Computed values

beta-cristobalite AlO4P by PET-OMAD-S (machine-learned potential) → cell volume per atom 17.8 Å³ per atom; vs experiment: AlO4P (P3121): volume = 12.89 Å³/atom (diffraction)
rhombohedral indium gallium aluminum phosphide (In3GaAl3P7) (R3m, no. 160) by DFT-r2SCAN → lowest q = 0 optical phonon frequency ν_opt (minus sign if imaginary) 37.55 cm-1, orientation-averaged phonon thermal conductivity at 300 K 27.58 W/(m K), phonon thermal conductivity perpendicular to the c-axis at 300 K 33.21 W/(m K), c-axis lattice thermal conductivity at 300 K 16.31 W/(m K), direction-averaged lattice contribution to the thermal conductivity at 300 K with every element isotopically pure 27.80 W/(m K)
monoclinic magnesium zinc cadmium telluride (MgZn2CdTe4) (Pm, no. 6) by MS-PBEl → electron band mass 0.11 m_e
SrO (P63/mmc), started as P63/mmc by DFT-HSE06 (remark: doubtful: it includes the strain energy of another functional's geometry) → energy difference ΔE vs. the rock salt (B1) structure 63.69 meV atom⁻¹
triclinic GaScSe3TeZn (P1, no. 1), fixed ZnAlGaSe3Te cell by DFT-r2SCAN → static εr 10.1
orthorhombic Ti-Al compound TiAl3 (Pmmm, no. 47), fixed NiAl3 cell by DFT-r2SCAN → ⟨dNN⟩ 2.660 Å, average distance from the Ti site to its 12 nearest neighbors 2.697 Å
cubic Re-Mo-Mn compound ReMo2Mn (F-43m, no. 216) by r2SCAN+SOC (remark: not the ground state; doubtful) → density of states N(E) averaged over approximately EF ± 0.2 eV 0.538 states/eV per atom, maximum site-projected spin moment 3.191 Bohr magnetons, highest atom-resolved orbital moment mL in absolute value 0.066 Bohr magnetons
orthorhombic Al3Co3Li3Nb2V (Imm2, no. 44) by DFT-HSE06 → density 5.772 g cm⁻³, ⟨dNN⟩ 2.482 Å, unit-cell edge length a 4.120 Å, cell length b 12.35 Å, lattice parameter c 5.829 Å, mean bond length at the Nb site for 8-fold coordination 2.548 Å
hexagonal sodium lutetium oxide (NaLuO2) (P6_3/mmc, no. 194), +2% uniaxial strain parallel to [1-100] by DFT (LDA) → theoretical VBM–CBM gap 3.23 eV
rhombohedral strontium gold nitride (Sr2AuN) (R-3m, no. 166) by DFT-PBEsol (remark: doubtful) → electron band mass 0.14 m_e
tetragonal calcium gallium selenide (CaGa2Se4) (P-42m, no. 111) by HISS → cell volume per atom 28.8 Å³ per atom; vs experiment: CaGa2Se4 (Fddd): volume = 25.00 Å³/atom (diffraction)
quaternary Heusler CoFeSiV by DFT (LDA) → cell volume per atom 10.6 Å³ per atom
trigonal cadmium arsenide (CdAs2) (P-3m1, no. 164) by optPBE-vdW → density of states N(E) averaged over approximately EF ± 0.4 eV 0.326 states/eV per atom
monoclinic potassium thallium sulfide (KTlS5) (Cm, no. 8), fixed RbTlS5 cell by SCAN → theoretical VBM–CBM gap 1.66 eV
tetragonal Sc-Zr-Ti-Ag compound Sc2ZrTiAg8 (I4/mmm, no. 139) by DFT-r2SCAN → density 8.280 g cm⁻³, ⟨dNN⟩ 2.874 Å, unit-cell edge length a 4.959 Å, lattice parameter c 17.81 Å, mean bond length at the Ti site for 10-fold coordination 2.901 Å, mean bond length at the Zr site for 10-fold coordination 2.912 Å
monoclinic Br2I2MnPb (C2/m, no. 12) by MACE-MPA-0+D3(BJ) (machine-learned potential) → lowest q = 0 optical phonon frequency ν_opt (minus sign if imaginary) 39.23 cm-1
tetragonal calcium tin telluride (Ca3SnTe4) (I-42m, no. 121) by B1WC → cell volume per atom 43.5 Å³ per atom
SnPtS2Te2 (P2/m), -1.2% uniaxial strain along [100] by optB88-vdW (remark: without LO-TO splitting) → top zone-centre optical mode 288 cm-1
monoclinic Ti-Al compound TiAl7 (P2/m, no. 10) by PBEsol+DMFT → largest screened d-shell local moment in the paramagnetic phase 0.204 Bohr magnetons, highest instantaneous on-site magnetic moment of the d electrons 1.685 Bohr magnetons, quasi-particle mass in units of the bare band mass 1.094
Zr5W (C2/m) by DFT-PBEsol → B0 105 GPa
cubic Ba2CdO6Se (Fm-3m, no. 225) by SCAN → theoretical VBM–CBM gap 0.34 eV
monoclinic strontium chromium niobium oxide (Sr2CrNbO6) (C2/m, no. 12), at 2 GPa by PBEsol+DMFT (remark: not the ground state) → largest screened d-shell local moment in the paramagnetic phase 2.872 Bohr magnetons, highest instantaneous on-site magnetic moment of the d electrons 3.033 Bohr magnetons
quaternary Heusler CoMnNiSn by DFT-PBEsol → net spin moment 1.21 μ_B/atom; vs experiment: saturation moment per atom = 1.2 μB (5 K, magnetisation isotherm to 50 kOe)
triclinic bismuth oxide (Bi4O7) (P-1, no. 2), +1.5% isotropic strain within the (100) plane by DFT-PBEsol (remark: without LO-TO splitting) → top zone-centre optical mode 607 cm-1
Mg2NiCu (Fm-3m) by MS2 → ΔHf -0.04 eV atom⁻¹
SnGe7 (I-42m) by GFN1-xTB (tight binding) → lowest q = 0 optical phonon frequency ν_opt (minus sign if imaginary) 55.39 cm-1
rhombohedral yttrium palladium telluride (Y2PdTe) (R-3m, no. 166) by DFT-r2SCAN → density 6.305 g cm⁻³, ⟨dNN⟩ 2.938 Å, unit-cell edge length a 4.145 Å, lattice parameter c 21.86 Å, average distance from the Pd site to its 6 nearest neighbors 2.861 Å
rhombohedral B2Ga2P3Sb (R3m, no. 160) by PET-OMAD-S (machine-learned potential) → G_Hill 59.89 GPa, E_Hill 149.0 GPa, elastic tensor component C11 178.7 GPa, elastic tensor component C12 58.00 GPa, elastic tensor component C13 44.36 GPa, elastic tensor component C33 225.2 GPa
monoclinic BaGe4P4Sr (P2/m, no. 10) by rVV10 → lowest q = 0 optical phonon frequency ν_opt (minus sign if imaginary) 68.05 cm-1
monoclinic GeO8Sb2Sr (C2/m, no. 12) by DFT-r2SCAN → average distance from the Sb site to its 4 nearest neighbors 1.883 Å
tetragonal lithium indium fluoride (Li5InF8) (I-4m2, no. 119) by SevenNet-0 (machine-learned potential) (remark: without LO-TO splitting) → top zone-centre optical mode 510 cm-1
hexagonal sodium beryllium arsenide (NaBeAs) (P6_3/mmc, no. 194) by DFT-PBEsol → ΔHf -0.38 eV atom⁻¹